Within LDA, ordered Mg$_{0.5}$Cd$_{0.25}$Hg$_{0.25}$Se (I$\bar{4}$2m) is found to have a bulk modulus of 54 GPa. Within HSEsol, W$_{2}$Sn$_{3}$SSe$_{9}$ (P3m1) is found to have a theoretical band gap of 0.00 eV. Within GAM, ZnAuAlTe$_{4}$ (I$\bar{4}$) is found to have a density of states within about 0.2 eV of the Fermi level of 0.821 states/eV per atom. CaZn$_{2}$O$_{3}$ (P3m1) was studied in rigid-ion Morse (force field), where its elastic constant C11 equals 131.6 GPa, its elastic constant C12 equals 86.93 GPa, its elastic constant C13 equals 80.54 GPa, its elastic constant C33 equals 230.7 GPa and its elastic constant C44 equals -19.87 GPa. Ga$_{2}$Al$_{2}$NP$_{3}$ (Cm) ((100)-plane biaxial strain: +2%) was studied in LDA (remark: doubtful), where its mean electron mass equals 0.17 m_e. Within HSE06, VMo$_{4}$S$_{4}$Se$_{6}$ (P3m1) is found to have a theoretical band gap of 0.00 eV. As$_{2}$OS$_{2}$ (P4/nmm) was studied in HSE06+D3(BJ), where its volume equals 15.9 Å³/atom. Within WC, Ti$_{6}$Ge$_{2}$Ta (P$\bar{6}$2m) is found to have an energy of formation of -0.31 eV/atom. AuBGeS$_{4}$ (I$\bar{4}$) (constrained to the AgBGeS$_{4}$ lattice) was studied in HSE06 (remark: doubtful), where its mean electron mass equals 0.22 m_e. Fe$_{2}$Ni$_{3}$Cu (P4/mmm) ((110)-plane biaxial strain: +1.5%) was studied in OFR2, where its theoretical band gap equals 0.00 eV. Ag7Zn3 (C2/m) (-2% biaxial strain in the (001) plane) was studied in PBEsol, where its volume equals 15.6 Å³/atom. Within BEEF-vdW, RhMn$_{3}$Ag$_{2}$ (Amm2) (remark: not the ground state; doubtful: it includes the strain energy of another functional's geometry) is found to have an energy of formation of 0.18 eV/atom. Within rev-vdW-DF2, TaIr$_{3}$ (I4/mmm) is found to have a theoretical band gap of 0.00 eV. Ni$_{2}$Pd$_{4}$Cu$_{3}$Sn$_{3}$ (P3m1) (external pressure of 6 GPa) was studied in PET-MAD-S 1.6 (machine-learned potential), where its volume equals 14.2 Å³/atom. In the lab, BaBiO3 (C2/m) at ambient pressure shows a volume of 16.42 Å³/atom (diffraction). Within LAK, simple cubic BaBiO$_{3}$ (external pressure of 8 GPa) is found to have a volume of 16.2 Å³/atom. Within HSEsol, Mg$_{2}$Ru$_{3}$O$_{8}$ (C2/m) (remark: doubtful) is found to have a volume of 10.6 Å³/atom. Within GW (G0W0@r2SCAN), RuO4 (C2/c) (-3% biaxial strain in the (100) plane) is found to have a theoretical smallest direct gap of 4.720 eV. Within r2SCAN+SOC, Ta$_{2}$Si (I4/mcm) (-1.6% uniaxial strain parallel to [100]) is found to have a density of states within about 0.2 eV of the Fermi level of 0.400 states/eV per atom. C34H20F4O2 (P-1) was studied in r2SCAN+D3(BJ), where its lowest optical phonon at the zone centre (negative if imaginary) equals 52.72 cm⁻¹. Co4CuIn (F-43m) (spins parallel) was studied in LDA, where its density of states within about 0.2 eV of the Fermi level equals 1.347 states/eV per atom, its spin polarisation near the Fermi level equals -70.09 % and its largest spin moment on one atom equals 1.550 μB. Cs3NaPd2H4 (Amm2) was studied in PBEsol (remark: doubtful), where its mean electronic relative permittivity equals 6.937 and its long-wavelength refractive index (mean over directions) equals 2.634. C$_{18}$H$_{8}$B$_{2}$N$_{4}$O$_{4}$ (P$\bar{1}$) (external pressure of 3 GPa) was studied in LDA, where its theoretical smallest direct gap equals 0.757 eV. CoGeO$_{3}$ (R32) (nonmagnetic calculation) was studied in RPA@r2SCAN, where its energy relative to the ferromagnetic start equals 1239 meV per Co atom. ScMn$_{3}$S$_{4}$ (R$\bar{3}$m) was studied in HSE06, where its theoretical band gap equals 0.00 eV. Within HSE06, Hf$_{2}$TiSe$_{3}$Te$_{3}$ (Cm) (remark: doubtful: it includes the strain energy of another functional's geometry) is found to have an energy of formation of -1.19 eV/atom. Fr$_{3}$RbCu$_{4}$ (Pmmm) ((001)-plane biaxial strain: -1%) was studied in HSE06, where its theoretical band gap equals 0.00 eV. Within OFR2, AgAu5P (P4/mmm) is found to have a volume of 17.5 Å³/atom. When unstrained NbC0.5 (alloy, orthorhombic) is measured, the band gap is 0 eV (a metal, no gap). Nb$_{2}$C (P$\bar{3}$m1) ((10$\bar{1}$0)-plane biaxial strain: +1.5%) was studied in HSE06, where its theoretical band gap equals 0.00 eV. Measurements on AgCNS (C2/c) find a band gap of 3.4 eV (powder, nanostructure, diffuse reflectance). Within evGW0@r2SCAN, monoclinic AgCNS is found to have a theoretical band gap of 3.90 eV. Experiment gives CaAs (P-62m) a volume of 26.39 Å³/atom (diffraction). Within MS-PBEl, CaAs (P$\bar{6}$2m) is found to have a volume of 27.3 Å³/atom. Within PBEsol+DMFT, La3Ni2O6 (I4/mmm) (+1.2% biaxial strain in the (001) plane) is found to have a largest lasting moment of a d shell in the paramagnet of 1.438 μB and a largest instantaneous moment of a d shell of 1.628 μB. CaCePd₂As₂ (Pmma, orthorhombic) was studied in PBEsol, where its net moment equals 0.02 μB/atom.